First-principles data

## Cu₂SnCl₆, sheet
HSE06 hybrid DFT results
ionization potential (IP): 7.0 eV

## LiInSi₂O₆ (C2/c), (001) surface plane, t_film = 5.1 Å
HSE12 results
ionization potential (IP): 7.4 eV

## Ca₄GeS₅ (I4), (100) surface plane, t_film = 17.7 Å
HSE06 hybrid DFT results
ionization potential (IP): 4.7 eV

## Sb₂S₃ (antimony(III) sulfide), sheet
HSE03 results
ionization potential (IP): 5.8 eV

## LaPTe, (010) film, ca. 8 Å thick, in the ordered crystal's own setting
optB88-vdW results
ionization potential (IP): 4.4 eV

## ZrS₂ (zirconium(IV) sulfide) (R3̄m), sheet, layer number N = 1
N12 results
ionization potential (IP): 6.4 eV
measured: ZrS2 (P-3m1): ionisation energy = 6.9 eV (single crystal, (001) face, photoemission threshold)

## Ba₂SrS₃ (P3̄m1), (101̄0) surface plane, t_film = 3.8 Å
HSE06 hybrid DFT results
ionization potential (IP): 4.0 eV

## K₂BC₃N₃ (Fdd2), (010) surface plane, t_film = 13.3 Å
DFT (PBEsol) results
ionization potential (IP): 3.9 eV

## Mg₂Cd₃S₅ (R3̄m), (112̄0) surface plane, t_film = 3.8 Å
r2SCAN meta-GGA results
ionization potential (IP): 5.8 eV

## LaAuS₂ (Pmma), (001) surface plane, t_film = 17.3 Å
HSE06 hybrid DFT results
ionization potential (IP): 4.9 eV

## AuAsTe (C2/m), (100) surface plane, t_film = 5.7 Å
HSE06 hybrid DFT results
remark: doubtful: this k-mesh is coarse for a metal
ionization potential (IP): 5.2 eV

## In₂SnO₅ (Cmcm), (001) surface plane, t_film = 15.7 Å
HSE12 results
ionization potential (IP): 7.8 eV